Formula, Space group, Case, Functional, Remark, Calculated energy band gap [eV], lab value
hexagonal MoWS4, P-6m2, +3% uniaxial strain along [11-20], DFT (PBE), -, 0.75, "unstrained MoWS4 (alloy, P63/mmc): band gap 1.4 eV (photoluminescence at ambient conditions)"
half-Heusler PtHfGe, -, -, GW (G0W0 from PBE), -, 1.42, -
MgS2, R-3m, started as C2/m, GW (G0W0 from LDA), -, 2.21, -
α-alane (AlH3), -, at 3 GPa, HSE06@PBE, -, 3.80, "AlH3 (R-3c) at ambient pressure: optical gap 3.72 eV (powder, UV-vis diffuse reflectance absorption edge)"
hexagonal VCsI3, P63/mmc, spins ferromagnetic, HSE03, -, 3.07, -
AsNbS4, I-4, -, DFT (PBEsol), -, 0.33, -
orthorhombic PbAg2GeS4, Ama2, -, DFT (PBE), -, 0.00, band gap 1.68 eV (orthorhombic)
SnBi2Sb2Te7, P3m1, -, HSE06@PBE, "doubtful: the step to a band edge, which was taken from another method's bands, may not hold here", 0.34, -
MnHgSSe, P3m1, -, DFT (PBE), -, 0.00, -
monoclinic Zr3Hf3O2, C2, +1% biaxial strain in the (001) plane, DFT (PBEsol), -, 0.00, -
cubic ZrSrO3, -, -, DFT (r2SCAN), -, 3.86, -
rhombohedral MoS2, R-3m, -, DFT (PBE), -, 0.00, -